Calculated properties

Q: What does DFT-PBEsol give for ZrCoSb (F-43m) (on the lattice of TiCoSb)?
A: The largest spin moment on one atom is 0.000 μB.

Task: estimate the PBE+D3(BJ) result for B1 magnesia (-1% biaxial strain in the (111) plane).
Answer: volume 9.2 Å³/atom
As measured, unstrained MgO (Fm-3m) has a volume of 9.35 Å³/atom (300 K, diffraction).

Task: estimate the DFT-PBEsol result for antifluorite Rb2S (Fm-3m) (+2.25% uniaxial strain along [001]).
Answer: mean electron mass 0.33 m_e

Q: What does DFT (LDA) give for θ-Al2Cu (at 1.5 GPa)?
A: The density of states within about 0.2 eV of the Fermi level is 0.327 states/eV per atom.

Q: What does DFT-PBEsol give for the hafnium niobium carbide HfNb3C4 (Pm-3m, no. 221)?
A: The volume is 11.3 Å³/atom.

Task: estimate the PET-OMAD-S (machine-learned potential) result for the Li-Pt-Al compound Li2PtAl (F-43m, no. 216).
Answer: longitudinal speed of sound in a polycrystal 4.336 km/s, transverse speed of sound in a polycrystal 2.278 km/s and elastic Debye temperature 319.0 K

Q: What does DFT-r2SCAN give for the nickel yttrium sulfide Ni3Y2S2 (R-3m, no. 166)?
A: The volume is 16.9 Å³/atom.

Task: estimate the DFT-r2SCAN result for aluminium diboride (AlB2) (P6/mmm, no. 191).
Answer: volume 8.4 Å³/atom